DFT results

A sheet of MoReS₄ was studied in DFT-LDA, where its E_vac − EF equals 4.75 eV.
Within optB88-vdW, Fe₅Ni [Cmmm, No. 65] (+1.5% biaxial strain in the (001) plane) is found to have a total magnetic moment per atom of 2.27 μB per atom.
Co3InN [Pm-3m] (spins ferromagnetic) was studied in r²SCAN, where its total magnetic moment per atom equals 0.65 μB per atom.
Ta5Ge3 [I4/mcm] was studied in revPBE, where its electronic density of states near the Fermi level (within about 0.4 eV) equals 0.377 states/eV per atom.
Within GGA-PBEsol, Au₅Ga [R32, No. 155] (+1% biaxial strain in the (11-20) plane) is found to have a relative change in the (112̄0) interplanar spacing of -1.597 %.
Within HSE06@PBE, Na₆LiAgS₄ [C2/m, No. 12] (+1% biaxial strain in the (010) plane) is found to have a theoretical band gap of 3.43 eV.
BaTiS3 [P4mm] was studied in SCAN, where its ΔHf equals -1.90 eV/atom.
Within r²SCAN, Ta₆VSiC₄ [P6̄m2, No. 187] is found to have an electronic density of states near the Fermi level (within about 0.4 eV) of 0.445 states/eV per atom, a spin polarization around the Fermi energy of 12.74 % and a largest on-site spin moment of 1.918 μB.
CoNiSi₄ [P4/mmm, No. 123] was studied in GFN1-xTB (tight binding), where its average volume per atom equals 14.2 Å^3/atom.
Within GGA-PBEsol, Ti₄CN₃ [C2/m, No. 12] is found to have a shortest Ti nearest-neighbour distance of 2.099 angstrom and a d_max from Ti to its first coordination shell of 2.128 angstrom.
Hf₅CN₄ [R3̄m, No. 166] (-3.6% biaxial strain in the (0001) plane) was studied in MS2, where its electronic density of states near the Fermi level (within about 0.2 eV) equals 0.259 states/eV per atom.
ZrTiV₂Si₄ [Pmm2, No. 25] was studied in PET-OMat-S (machine-learned potential), where its softest optical mode frequency at q = 0 (negative if unstable) equals 74.44 cm^-1.
PtNi₃Ge₄ [Pm, No. 6] (+4.5% biaxial strain in the (001) plane, other dimensions held) was studied in vdW-DF-cx, where its Fermi-level density of states equals 0.369 states/eV per atom.
BaSrNI [R3m, No. 160] was studied in GGA-PBEsol, where its ε(0) equals 20.0.
BiScO₃ (bismuth scandium oxide) [R3c, No. 161] was studied in GGA-PBEsol, where its ΔHf equals -2.46 eV/atom.
Within r²SCAN, Nb₅MoN₆ [Amm2, No. 38] is found to have an electronic density of states near the Fermi level (within about 0.4 eV) of 0.185 states/eV per atom.
Within GGA-PBE, SnO2 [P42/mnm] (on the lattice of PbO2) is found to have a mean nearest-neighbour distance of 2.192 angstrom and a mean bond length between the Sn site and its 6 nearest neighbours of 2.207 angstrom.
LaFeSi [P4/nmm, No. 129] (-3% uniaxial strain along [001]) was studied in GGA-PBEsol, where its softest optical mode frequency at q = 0 (negative if unstable) equals 98.51 cm^-1.
In₃AuSn [Cm, No. 8] (-1.2% biaxial strain in the (001) plane) was studied in GGA-PBEsol (remark: doubtful), where its E(ε) − E(0) equals 1.537 meV atom⁻¹.
A sheet of WTe2 was studied in HSE03, where its conduction band minimum below the vacuum level equals 3.57 eV.
Fe₃Sn [Pm3̄m, No. 221] was studied in GGA-PBE, where its total magnetic moment per atom equals 1.75 μB per atom. Measurements on Fe3Sn (P63/mmc) find a saturation moment per atom of 1.7 μB (single crystal, 2 K, SQUID magnetometry).
Sb₄Se₃S₃ [Pmn2₁, No. 31] (-0.8% biaxial strain in the (010) plane) was studied in DFT-LDA, where its CBM effective mass equals 0.43 m₀.
Within MACE-MPA-0 (machine-learned potential), rock-salt sodium fluoride (+2% uniaxial strain along [110]) (remark: without LO-TO splitting) is found to have a highest-frequency Γ mode without LO–TO splitting of 213 cm^-1. When unstrained NaF (Fm-3m) is measured, the highest zone-centre phonon is 250.5 cm⁻¹.
Within rVV10, AlGa [P4/mmm, No. 123] (at 4 GPa) is found to have a mean magnitude of the group velocity on the Fermi surface of 14.76 10⁵ m/s.